tetragonal Ni2Pd4Ti2B (I4/mmm) | BEEF-vdW | volume: 13.9 Å³/atom
orthorhombic C5H5Br2N (Pca21) | r2SCAN+D3(BJ) | volume: 13.1 Å³/atom; vs experiment: volume = 13.58 Å³/atom (297 K, diffraction)